Computed values

At the r2SCAN+rVV10 level, TiCuGe₂ [P4/nmm] shows a ΔEf of -0.37 eV/atom. According to r2SCAN meta-GGA, Zr2TlC [P63/mmc] has a ΔEf of -0.75 eV/atom. According to HSE06 hybrid DFT, Ho₂O₃ [R3̄c] (remark: 4f levels left out) has a computed Eg (direct) of 6.18 eV. As measured, Ho2O3 (Ia-3) has a band gap of 5.3 eV. According to r2SCAN+rVV10, LiAl3Sb2Te2 [P-4m2] has a D_calc of 4.15 g/cm³, an energy above the convex hull of competing phases of 13 meV atom⁻¹ and a cohesive energy (E_coh) of 3.45 eV/atom. According to HSE06 hybrid DFT, RbTlF₄ [P3̄m1] has a net magnetization of 0.00 μB per atom. According to r2SCAN+U+rVV10, Cs₂AgMnCl₆ [P4/mmm] has a net magnetization of 0.40 μB per atom. At the G0W0 with the Wannier-Mott model (from r2SCAN) level, RuSi₄P₄ [P1] (remark: with the Wannier-Mott model standing in for that equation, estimated for the indirect exciton, with the direct one at 2.37 eV) shows a computed optical bandgap at the G0W0/BSE level of 1.96 eV. As measured, RuSi4P4 (P1) has a band gap of 1.9 eV (powder, diffuse reflectance). According to DFT (PBE), Lu4O5S [P-3m1] has a ΔEf of -3.26 eV/atom. According to r2SCAN+U, La₂AlCrO₆ [R3̄] has a D_calc of 6.62 g/cm³ and an energy above the convex hull of competing phases of 4 meV atom⁻¹. At the r2SCAN+rVV10 level, RhBiPo [P2₁3] shows a ΔEf of -0.28 eV/atom. At the r2SCAN meta-GGA level, AgPbF₆ [P4₂/m] shows a computed bandgap of 0.45 eV. At the DFT (PBE) level, Sn₂Sb₄Te₂Se₃ [R3̄m] shows a cell volume per atom of 30.5 Å³ per atom.